Computed values

compound	space group	system	method	remark	result	experimental value
AuRhGe₂S₆	Pc	-	r²SCAN+rVV10	-	energy of formation -0.41 eV/atom	-
K₇Nb₄Se₁₂	P6̄2m	bands: r2scan, kelvin: 600	r²SCAN+DMFT on the frontier bands at 600 K	-	instantaneous local moment along one axis by DMFT on the frontier bands 0.87 μB	-
Ti₂W₃Pt	P4/mmm	-	r²SCAN	-	energy of formation -0.40 eV/atom	-
LuGa3O6	Aea2	-	r²SCAN	-	energy of formation -2.48 eV/atom	-
C₅H₄	P2₁/m	scheme: MBD, parts: chains	HSE06 without dispersion (on r²SCAN+rVV10's structures)	-	binding energy of chains in HSE06 without a dispersion term -45 meV/Å	-
BaTa₃Zn₅	P3̄m1	-	r²SCAN	the magnetic order is undecided	largest atomic moment 0.18 μB; magnetisation 0.01 T; size of the spin polarisation at Fermi level 3 %	-
TcMn₆Os	Amm2	-	r²SCAN	-	shear modulus 63 GPa; Young's modulus 162 GPa	-
wurtz-stannite Cu₂CdSiS₄	-	-	r²SCAN	-	volume 19.1 Å³/atom	volume 19.24 Å³/atom (diffraction)